Al₃Ga₃P₂Sb₄ in P3m1, -1.5% axial strain in the [11-20] direction
functional: PET-OMat-S (machine-learned potential)
volume per atom: 27 Å³/atom

OZn in P4₂/mnm
functional: PET-MAD-S 1.6 (machine-learned potential)
volume per atom: 12 Å³/atom
experimental value: OZn (P63mc): volume 11.80 Å³/atom (diffraction)

Cd5Hg3S8 in P3m1, -3% biaxial strain in the (0001) plane
functional: PBEsol
volume per atom: 24 Å³/atom

GeO₄Rh in Cmmm, -1% axial strain in the [010] direction
functional: PBEsol
volume per atom: 10 Å³/atom

Ga₂LaPdSi in Imm2
functional: r²SCAN+SOC
volume per atom: 19 Å³/atom

Sr2Sb2O2S3 in C2/m, -1.2% biaxial strain in the (001) plane
functional: BEEF-vdW
volume per atom: 22 Å³/atom

AgGeO₄Sc in I-4
functional: WC
volume per atom: 16 Å³/atom

MoNbRhTa in F-43m
functional: MACE-MPA-0 (machine-learned potential)
volume per atom: 16 Å³/atom

filled β-cristobalite-type CsN₂Ta
functional: LDA
volume per atom: 21 Å³/atom

MnNb₅ in Cmmm
functional: r2SCAN
volume per atom: 17 Å³/atom

Se₂SnZn in R3m, at 2 GPa
functional: rVV10
volume per atom: 27 Å³/atom

InMg₉Sn₂ in P4/mmm
functional: PBEsol
volume per atom: 22 Å³/atom